First-principles data

TiSnSe4 (No. 12) ((100) in-plane biaxial strain of +2.4%, no out-of-plane cell relaxation) was studied in HSEsol+SOC, where its calculated band-gap energy equals 0.00 eV.
Nb3Ru (No. 225) (pressurized to 5 GPa) was studied in HSE06 hybrid DFT (remark: without LO-TO splitting), where its top zone-centre optical mode equals 245 1/cm.
Al3GaN4 (No. 215) was studied in DFT (PBEsol), where its bulk modulus equals 199 GPa.
Ti5Ta (Cmmm) was studied in PET-OMat-S (machine-learned potential), where its cell volume per atom equals 17.4 Å³ per atom.
Within HSE12, Ni2CuIn (No. 139) (remark: without LO-TO splitting) is found to have a top zone-centre optical mode of 242 1/cm.
In the lab, GaS (R-3m) shows a = 3.605, c = 23.45 Å (3-layer polytype, powder X-ray diffraction). In the lab, GaS (hexagonal (lamellar), P63/mmc) shows a density of 3.86 g/cm³. Within HSE06+D3, GaS (No. 166) is found to have a unit cell dimension a of 3.592 Å, a length of lattice vector c of 23.70 Å, a volumetric mass density of 3.830 g/cm^3, a mean nearest-neighbour distance of 2.330 Å, a minimum first-shell distance around S of 2.330 Å and a longest center-to-vertex distance in the S coordination polyhedron of 2.330 Å.
TaMnIrAl (No. 216) (-0.75% [111] uniaxial strain) was studied in r2SCAN meta-GGA, where its lowest zone-centre optic mode frequency (negative when imaginary) equals 174.5 1/cm.
Within HSE06 hybrid DFT, AgZnAsO4 (No. 82) is found to have a unit cell dimension a of 5.046 Å, a volumetric mass density of 4.865 g/cm^3 and a mean nearest-neighbour distance of 1.833 Å.